Benchmark for LiH9C5O2 (P21/c)

Volume
- calculated, r2SCAN+rVV10: 8.42 Å³/atom
- experiment: 9.21 Å³/atom (298 K, diffraction)
- experiment: 8.75 Å³/atom (100 K, diffraction)